[r2SCAN meta-GGA] Ta2MnRu3 [P4/mmm]: energy of formation = -0.4 eV per atom
[r2SCAN meta-GGA] BeInAlSe4 [I-4]: energy above hull = 4 meV/atom, cohesive energy = 3.72 eV/atom, density = 4.60 g/cm³
[r2SCAN meta-GGA] FeAgGa [P4/nmm, #129]: energy of formation = 0.0 eV per atom
[r2SCAN meta-GGA] HgZn₂PuO₆ [P1, #1]: energy above hull = 91 meV/atom, cohesive energy = 4.09 eV/atom, density = 7.99 g/cm³, formation energy with spin-orbit coupling = -1.766 eV/atom
[r2SCAN meta-GGA] SrCuAl [C2/m, #12]: reflectance (450 nm) = 52 %, reflectance (550 nm) = 57 %, reflectance (633 nm) = 62 %, reflectance (650 nm) = 62 %
[r2SCAN+U+rVV10] Fe(OH)Cl [P21/c]: mean spins with what they induce (Fe) = 4 μB
[r2SCAN meta-GGA] EuScGe [I4/mmm, #139]: plasma frequency = 0.36 eV, rms Fermi velocity = 0.85 ×10⁵ m/s, resistivity times mean free path = 394 ×10⁻¹⁶ Ω m², lowest plasma frequency = 0.15 eV, highest plasma frequency = 0.42 eV, resistivity times mean free path along best axis = 284 ×10⁻¹⁶ Ω m²
[r2SCAN meta-GGA] Rh₄Si₃P [Pm, #6]: states at the Fermi level = 0.17 per eV per atom
[r2SCAN+U shifted to the HSE06 gap] Fe₂(HPO₃)₃ [P6₃/m, #176]: refractive index at 589 nm (across c) = 1.74, refractive index at 589 nm (along c) = 1.78
[r2SCAN meta-GGA] Cu₂InF₈ [I422, #97]: resistivity times mean free path along worst axis = 67.5 ×10⁻¹⁶ Ω m², spin polarisation of current = 100 %
[r2SCAN+rVV10] Sr5Bi2Sb2 [Cmce]: field gradient Vzz (Bi) = -3.35 ×10²¹ V/m², field gradient's asymmetry (Bi) = 0.55, quadrupole coupling size (Bi) = 34.2 MHz, highest NQR line (Bi) = 5.55 MHz, field gradient Vzz (Sb) = 48.6 ×10²¹ V/m², field gradient's asymmetry (Sb) = 0.04
[r2SCAN+rVV10] BaCuAgSb₂ [I-4m2, #119]: quadrupole coupling size (Cu) = 3.52 MHz, highest NQR line (Cu) = 1.76 MHz, field gradient Vzz (Ag) = -1.21 ×10²¹ V/m², field gradient's asymmetry (Ag) = 0.00, field gradient Vzz (Sb) = 30.1 ×10²¹ V/m², field gradient's asymmetry (Sb) = 0.06
[r2SCAN+rVV10] C25H25BrO5 [P1]: electrons per atom (filled shells, C 2p) = 2.8, band centre from the valence band top (filled shells, C 2p) = -4.40 eV, electrons per atom (filled shells, H 1s) = 0.7, band centre from the valence band top (filled shells, H 1s) = -5.03 eV, electrons per atom (filled shells, O 2p) = 4.5, band centre from the valence band top (filled shells, O 2p) = -3.47 eV
[r2SCAN meta-GGA] Sc₂Co₂Ge [Immm, #71]: reflectance (450 nm) = 50 %, reflectance (550 nm) = 52 %, reflectance (633 nm) = 51 %, reflectance (650 nm) = 52 %
[r2SCAN meta-GGA] Mg4Ag2Ga5 [P2/m]: interband ε2 (0.5 eV) = 151, interband ε2 (0.75 eV) = 90, interband ε2 (1 eV) = 70, interband ε2 (1.25 eV) = 44, interband ε2 (1.5 eV) = 32, interband ε2 (2 eV) = 22
[r2SCAN+rVV10] C10H16CaCuO10 [P-1]: site moments (Cu) = 0.66 μB
[r2SCAN meta-GGA] Sr₂YBiO₆ [C2/m, #12]: field gradient Vzz (Sr) = -5.43 ×10²¹ V/m², field gradient's asymmetry (Sr) = 0.55, quadrupole coupling size (Sr) = 40.0 MHz, highest NQR line (Sr) = 6.51 MHz, field gradient Vzz (Y) = -2.56 ×10²¹ V/m², field gradient's asymmetry (Y) = 0.03
[r2SCAN meta-GGA] Hf2Ni2Cu3 [C2/m]: energy of formation = -0.3 eV per atom
[r2SCAN meta-GGA] Y₃AgIn₅ [P-62m, #189]: plasma frequency = 3.20 eV, rms Fermi velocity = 4.63 ×10⁵ m/s, resistivity times mean free path = 23.0 ×10⁻¹⁶ Ω m², lowest plasma frequency = 2.84 eV, highest plasma frequency = 3.37 eV, resistivity times mean free path along best axis = 21.8 ×10⁻¹⁶ Ω m²
[r2SCAN meta-GGA] La₂Pd₃ZnGe₄ [P-4m2, #115]: interband ε2 (0.5 eV) = 55, interband ε2 (0.75 eV) = 33, interband ε2 (1 eV) = 25, interband ε2 (1.25 eV) = 18, interband ε2 (1.5 eV) = 14, interband ε2 (2 eV) = 15
[r2SCAN meta-GGA] Sc₂Ni₃ [Immm, #71]: nearest neighbours (Ni–Ni) = 2.34 Å, nearest neighbours (Sc–Ni) = 2.59 Å
[r2SCAN meta-GGA] Hf₄CuAlN₂ [P-6m2, #187]: mean Bader charge (Hf) = 1.53 e, mean Bader charge (Cu) = -1.32 e, mean Bader charge (Al) = -0.86 e, mean Bader charge (N) = -1.98 e
[r2SCAN meta-GGA] Mn₂Pt₅Al [Pbam, #55]: nearest neighbours (Pt–Al) = 2.57 Å, nearest neighbours (Mn–Pt) = 2.67 Å
[r2SCAN meta-GGA] Ba2Ca3InAl5 [P-6m2]: colour CIELAB (L*) = 77, colour CIELAB (a*) = -3, colour CIELAB (b*) = 2, colour CIELAB (C*) = 4
[r2SCAN+rVV10 shifted to the HSE06 gap] C₁₇H₁₉ClO [P-1, #2]: refractive index at long wavelengths = 1.74, electronic permittivity = 3.01, refractive index at 589 nm = 1.77, birefringence at long wavelengths = 0.130, birefringence at 589 nm = 0.145, Abbe number = 28
[r2SCAN meta-GGA] Pd₁₃B₂ [P-1, #2]: resistivity times mean free path along worst axis = 14.9 ×10⁻¹⁶ Ω m²
[r2SCAN+rVV10] SrPb₂SnBr₈ [P2/m, #10]: electrons per atom (filled shells, Br 4p) = 5.5, band centre from the valence band top (filled shells, Br 4p) = -2.32 eV
[r2SCAN meta-GGA] Cr₂Se₃ [C2/m, #12]: magnetisation = 0.70 T, spin polarisation at Fermi level = 100 %
[r2SCAN meta-GGA] Sc₂CuAl [Amm2, #38]: unscreened plasma energy of free electrons = 3.57 eV, least unscreened plasma energy over polarisations = 2.69 eV, lowest plasmon = 13.62 eV, plasmonic quality −ε1/ε2 at 633 nm = 0.44, sunlight absorbed by an opaque piece = 41 %, daylight through a 10 nm film = 40 %
[HSE06 hybrid DFT] SnSbTeSe₂ [P2₁/m, #11]: computed band gap with spin-orbit coupling = 0.00 eV
[r2SCAN+U] Na₃CoO₃ [P-1, #2]: field gradient Vzz (Co) = -8.21 ×10²¹ V/m², field gradient's asymmetry (Co) = 0.98, quadrupole coupling size (Co) = 83.3 MHz, highest NQR line (Co) = 16.0 MHz
[r2SCAN+rVV10] C20H8N2S4 [P21]: volume = 12 Å³ per atom [observed: volume = 12.16 Å³/atom (298 K, diffraction)]